Computed values

compound	symmetry	system	functional	result	experimental value
HfZr2TiO8	I-4	-	revTPSS	CBM effective mass 2.74 m0	-
trigonal Te	-	-	DFT (PBEsol)	V/N 32.0 Å^3/atom	volume = 33.99 Å³/atom (diffraction)
Ti2CSi	R-3m	(0001) in-plane biaxial strain of +1.6%	DFT (PBE)	theoretical band-gap energy 0.00 eV	-
SnGe2SiO8	P2/m	+1% (001) biaxial strain, out-of-plane dimension fixed	HSE06@PBE	theoretical band-gap energy 3.31 eV	-
3R-MoS2	-	-	GW (G₀W₀@PBE)	theoretical band-gap energy 1.11 eV	-
Mn3IrN	P-4m2	-2.4% uniaxial strain along [100]	DFT (PBE)	density of electronic states g(E) within roughly 0.4 eV on either side of the Fermi level 0.655 states/eV per atom; maximum local spin moment 2.700 μB; strain energy per atom 6.975 meV/atom; uniaxial stress σ (positive in tension) -7.991 GPa	-
KScHf2O6	Amm2	-	MACE-MPA-0 (machine-learned potential)	enthalpy of formation -3.28 eV per atom	-
CsPbCl3	I4/mcm	-	DFT-LDA	theoretical band-gap energy 2.13 eV	-